| Crystal | Symmetry | Case | Method | Remark | Result | measured |
|---|---|---|---|---|---|---|
| LiNCO | R3m, #160 | - | HSE06 | without LO-TO splitting | highest-frequency Γ mode without LO–TO splitting 2317 1/cm | - |
| VHfTi2N4 | R3m, #160 | -1.5% biaxial strain in the (0001) plane | r2SCAN | - | average volume per atom 9.7 Å^3/atom | - |
| BaSbH | P1, #1 | +1.5% biaxial strain in the (010) plane | PBEsol | doubtful: the gap is so narrow that the bands may be inverted | electron effective mass 0.22 m0 | - |
| Co4PdCu | P-6 | -0.8% uniaxial strain along [11-20] | PBEsol | - | average transverse strain 0.267 % | - |
| In2TlKCl4 | P2/m, #10 | - | r2SCAN | - | formation energy -1.29 eV atom⁻¹ | - |
| USeAs | P4/nmm, #129 | - | PET-OMat-S (machine-learned potential) | - | average volume per atom 22.0 Å^3/atom | volume 22.11 Å³/atom (diffraction) |
| Mn3SiTe4 | I-42m, #121 | - | r2SCAN | not the ground state | total magnetic moment per atom 1.65 μB per atom | - |
| In5Au3Ag3Pd | P3m1, #156 | - | PBEsol+DMFT | - | maximum long-time d-shell magnetic moment in the paramagnetic phase 0.009 μB; maximum instantaneous local moment of a d shell 0.625 μB; quasiparticle mass enhancement 1.003 | - |
| Hf3Fe | P4/mmm | - | MACE-MPA-0 (machine-learned potential) | - | average volume per atom 18.7 Å^3/atom | - |
| Mg2InSbO6 | R3 | - | PBEsol+D3(BJ) | - | formation energy -2.12 eV atom⁻¹ | - |
| C12H16NiO2S8 | P-1 | at 2 GPa | r²SCAN+D3(BJ) | - | calculated band gap 0.58 eV | - |
| As4SO7 | P-1, #2 | at 4.5 GPa | rev-vdW-DF2 | - | average volume per atom 13.8 Å^3/atom | - |